Computed values

crystal, space group, case, functional, result, experimental value
trigonal In₅GaP₅As, #156, -2% biaxial strain in the (11-20) plane, DFT-r2SCAN, unit-cell parameter a 4.101 Å; c-axis length 19.95 Å; mass per unit volume 4.908 g/cm3; mean distance to the closest neighbouring atom 2.485 Å; shortest bond length from As to its first coordination sphere 2.562 Å; longest As–X distance (X = first-shell neighbor) 2.595 Å, -
cubic TiS2, Fd-3m, -, GFN1-xTB (tight binding), mean atomic volume 18.8 Å3/atom, TiS2 (C2/m): volume 39.12 Å³/atom (diffraction)
orthorhombic CoPt₂Cu₃, #63, -, MACE-MPA-0 (machine-learned potential), incompressibility 175 GPa, -
trigonal GaAl₂As₃, #156, -, GFN1-xTB (tight binding), mean atomic volume 22.4 Å3/atom, -